Calculated properties

formula, symmetry, case, method, remark, result, measured
CH3Cl3Sn, Pnma, at 2 GPa, HSE06+D3(BJ), -, computed band gap 5.0 eV, -
InCd2SbO6, "R3, rhombohedral", -, HSE, -, electron band mass 0.21 m0, -
C6H17AsN2O5, "P-1, triclinic", -, MACE-MPA-0+D3(BJ) (machine-learned potential), -, formation enthalpy -0.6 eV atom⁻¹, -
Pd5YS, "P4/mmm, tetragonal", -, BEEF-vdW, -, computed band gap 0.0 eV, -
lithium hexafluorostannate, "P321, trigonal", (10-10)-plane biaxial strain: -1%, GGA-PBEsol, doubtful: the cell isn't fully relaxed, electron band mass 0.78 m0, -
Pb3Rh4HfLa2, "P-4m2, tetragonal", -, GGA-PBEsol, -, average DOS within approximately ±0.2 eV of the Fermi level 0.653 states/eV per atom, -
B2 PdTi, -, under an applied pressure of 5 GPa, MACE-MPA-0 (machine-learned potential), -, mean atomic volume 16 Å³ per atom, PdTi (Pm-3m) at ambient pressure: volume = 16.08 Å³/atom (diffraction)
ZnMnSr2O2SeS, "P3m1, trigonal", -, GGA-PBEsol, -, largest atomic spin magnetic moment 4.198 μ_B, -
ZnSr2BN3, "P4/mmm, tetragonal", -, r²SCAN, -, formation enthalpy -0.7 eV atom⁻¹, -
NbSn2LaO6, "R-3, rhombohedral", -, GGA-PBEsol, -, electron band mass 0.87 m0, -
Hg2Cd2MgSe5, "C2/m, monoclinic", -, r²SCAN, -, average DOS within approximately ±0.2 eV of the Fermi level 0.295 states/eV per atom, -
In2Al2NAs3, Pmm2, -, WC, -, average DOS within approximately ±0.2 eV of the Fermi level 0.029 states/eV per atom, -